Computed values

At the an estimate of Ce³⁺'s light (r2SCAN+U ΔSCF and a learned potential's force constants, scaled to measurement) level, ZnBa3O4 (space group Pnma, orthorhombic) shows an estimated Ce³⁺ 5d→4f emission energy of 2.51 eV.

According to an estimate of Ce³⁺'s light (PBEsol ΔSCF and a learned potential's force constants, scaled to measurement), Lu2Sn2O7 (space group Fd-3m) has an estimated Ce³⁺ 5d→4f emission energy of 2.77 eV.

According to an estimate of Ce³⁺'s light (PBEsol ΔSCF and a learned potential's force constants, scaled to measurement), Ba2SiSe2S2 (space group P21/m) has an estimated Ce³⁺ 5d→4f emission energy of 2.98 eV.

At the an estimate of Ce³⁺'s light (r2SCAN+U ΔSCF and a learned potential's force constants, scaled to measurement) level, SrYF5 (space group C2/c) shows an estimated Ce³⁺ 5d→4f emission energy of 3.57 eV.

According to an estimate of Ce³⁺'s light (r2SCAN+U ΔSCF and a learned potential's force constants, scaled to measurement), Gd3Si2O8Br (space group Ima2) has an estimated Ce³⁺ 5d→4f emission energy of 3.26 eV.

According to an estimate of Ce³⁺'s light (r2SCAN+U ΔSCF and a learned potential's force constants, scaled to measurement), Y3O4Br (space group Cmcm, orthorhombic) has an estimated Ce³⁺ 5d→4f emission energy of 3.21 eV.

At the an estimate of Ce³⁺'s light (r2SCAN+U ΔSCF and a learned potential's force constants, scaled to measurement) level, Ga3Sr3Ge2SbO14 (space group P321, trigonal) shows an estimated Ce³⁺ 5d→4f emission energy of 3.14 eV.

According to an estimate of Ce³⁺'s light (r2SCAN+U ΔSCF and a learned potential's force constants, scaled to measurement), LuCaNaF6 (space group Imm2, orthorhombic) has an estimated Ce³⁺ 5d→4f emission energy of 3.92 eV.